Simulation summary

With PBE, we obtain for a N-for-C substitution (N_C) in Si₂CGe (P3m1) (substitution level 1/9) (remark: doubtful: it includes the strain energy of another functional's geometry) a substitution energy of 0.0 eV. Calculations on a neutral Ge-on-Sn antisite in SnGeSe4 (P-3m1) (36-atom cell) with LDA yield a density of states within about 0.4 eV of the Fermi level of 0.284 states/eV per atom. With PET-OMat-S (machine-learned potential), we obtain for the PbSi₂C₃ (100) surface (Imm2) (9.8 Å slab) a surface energy of 1.9 J/m². With PBE, we obtain for the SrGeTeS₆ (112̄0) surface (P312) (12.7 Å slab) (remark: doubtful: the cells may differ in a second way, such as a distortion that only some of them made, so their differences needn't come from the stated change) a surface energy of -0.6 J/m². With PBEsol, we obtain for neutral antisite Co on the Ti sublattice (Co_Ti) in titanium cobalt antimonide (R3m) (24-atom supercell, -2% in-plane biaxial strain, (111)-oriented in the ordered crystal's frame, pure-element reservoirs) a formation energy of 3.2 eV. Calculations on LaSiGeTaO₈ (I4̄m2) with PBEsol (remark: doubtful) yield a mean distance from Ge to its 4 nearest neighbours of 1.767 Å. Calculations on the Co₄Pt₂Ni (100) surface (C2/m) (12.7 Å slab) with PBEsol yield a magnetic moment of 1.2 μB per atom. Calculations on a neutral vacancy on the N sublattice (V_N) (site 1 of 4) in Hf₃Nb₅N₈ (Pmm2) (supercell of 32 atoms) with PBEsol yield a density of states within about 0.4 eV of the Fermi level of 0.336 states/eV per atom. With r2SCAN+rVV10, we obtain for a 2D slab of 3R-tungsten disulfide (R3m) (1L) (remark: doubtful: it includes the strain energy of another functional's geometry) a formation energy of -0.9 eV per atom. Calculations on HfPdSi (Pnma) with PET-MAD-S 1.6 (machine-learned potential) yield a formation energy of -1.0 eV per atom. Calculations on In₅GaP₅Sb (P3m1) with PET-OMat-S (machine-learned potential) yield a shear modulus (Hill average) of 27.19 GPa, a Young's modulus (Hill average) of 69.86 GPa, an elastic constant C11 of 91.51 GPa, an elastic constant C12 of 34.87 GPa, an elastic constant C13 of 31.27 GPa and an elastic constant C33 of 109.1 GPa. Calculations on TiCoNi₂Si₂ (Pmc2₁) with LDA yield a lattice constant a of 3.468 Å, a lattice constant b of 6.846 Å, a lattice constant c of 5.884 Å, a density of 6.666 g/cm³, a mean distance to the nearest neighbour of 2.267 Å and a shortest distance between two atoms of 2.149 Å. With PBE, we obtain for the (100) surface of Si3CGe2 (I-4m2) (5.4 Å film) (remark: doubtful: the cell's symmetry or starting geometry may have kept it from a lower structure) a work function of 5.1 eV. Calculations on the CoPdSi₂ (100) surface (P2₁) (9.2 Å slab) with PBEsol yield a surface energy of 1.1 J/m². With PBE, we obtain for the chalcopyrite-type LiPN₂ (110) surface (4.8 Å slab) an ionization energy of 5.7 eV. With PBEsol, we obtain for G-phase MnAl₁₂ a density of states within about 0.4 eV of the Fermi level of 0.299 states/eV per atom. Calculations on In₃GaN₄ (P3m1) with BLYP yield a volume of 16 Å³ per atom. As measured, bulk ZnGeN2 (Pna21) has a band gap of 3.42 eV (powder). With PBEsol, we obtain for the zinc germanium nitride (112̄0) surface (R3m) (8.0 Å slab) a computed smallest direct gap of 0.450 eV. With PBE, we obtain for the β-germanium nitride (0001) surface (P6₃/m) (4.6 Å slab) an ionization energy of 6.0 eV. Calculations on SnCSi10 (Cm) with PBE yield a mean distance from Sn to its 4 nearest neighbours of 2.471 Å and a mean distance from C to its 4 nearest neighbours of 2.111 Å. Calculations on a sheet of PbSe (Cmcm) (4 layers) with rev-vdW-DF2 yield an ionization energy of 4.6 eV. Calculations on a neutral vacancy on the W sublattice (V_W) (8-fold site) in W₂As₃ (C2/m) (30-atom supercell, As-rich conditions) with MACE-MPA-0 (machine-learned potential) yield a formation energy of 1.1 eV. With HSE06, we obtain for the InAlN₂ (110) surface (I4̄2d) (9.9 Å slab) an ionization energy of 6.0 eV. Calculations on the NbMo₂CN₂ (112̄0) surface (P3m1) (5.8 Å slab) with PBE yield a surface energy of 2.6 J/m². With LDA, we obtain for a Zr-for-La substitution (Zr_La) in lanthanum hexaboride (Pm3̄m) (substitution level 1/4) a density of states within about 0.4 eV of the Fermi level of 0.151 states/eV per atom. Calculations on a neutral vacancy on the O sublattice (V_O) (next to 1 Ga and 3 Sc) in MgScGaO₄ (R3m) (supercell of 28 atoms) with PBEsol yield a mean outward shift of the defect site's first shell of neighbours of -0.123 Å and a largest shift of a host atom of 0.886 Å. With PBEsol, we obtain for the niobium phosphide (110) surface (I4₁md) (4.7 Å slab) a surface energy of 2.3 J/m². When BaTe (Fm-3m) is measured, a = 6.99 Å (rock-salt, 298 K). Calculations on rock-salt barium telluride (Fm3̄m) with PBE yield a lattice constant a of 7.076 Å. Calculations on neutral interstitial H (Hᵢ) in ilmenite-type lithium niobate (R3̄) (pure-element reservoirs, 40-atom supercell) with PET-OMat-S (machine-learned potential) yield a formation energy of 0.1 eV. With PBE0@PBE, we obtain for a thin (110)-oriented layer of potassium chloride (thickness of about 11 Å, with substitution of the outermost K by Rb) a computed band gap of 6.2 eV. Calculations on the RhWO₂S₂ (010) surface (Cmmm) (4.0 Å slab) with PBE yield a density of states within about 0.2 eV of the Fermi level of 1.462 states/eV per atom. With PET-OMat-S+D3(BJ) (machine-learned potential), we obtain for a neutral Mg interstitial (Mgᵢ) in MgZn₃O₄ (P3m1) ((0001) biaxial strain ε = -2%, 32-atom cell, relative to the pure elements) a formation energy of 1.3 eV.